{"compound": "Cu2 Ge1 Mn1 S4", "space_group": "I-42m, No. 121", "lab value": "Cu2 Ge1 Mn1 S4 (orthorhombic wurtz-stannite, Pmn21): band gap = 2.21 eV (powder, diffuse reflectance UV-vis-NIR)", "method": "HSE03", "computed band gap [eV]": 1.62}
{"compound": "Co1 Pd1", "space_group": "Pmma, No. 51", "system": "+3% biaxial strain parallel to (001), zero out-of-plane strain", "lab value": "unstrained Pd0.5Co0.5 (alloy): band gap = 0 eV (metallic, no gap)", "method": "MS2", "computed band gap [eV]": 0.00}
{"compound": "C2 Ge1 Si1", "space_group": "R3m, No. 160", "system": "(0001) in-plane biaxial strain of -3%", "method": "rev-vdW-DF2", "computed band gap [eV]": 0.00}
{"compound": "Al1 H6 Li1 Rb2", "space_group": "Fm-3m, No. 225", "method": "r2SCAN", "computed band gap [eV]": 2.85}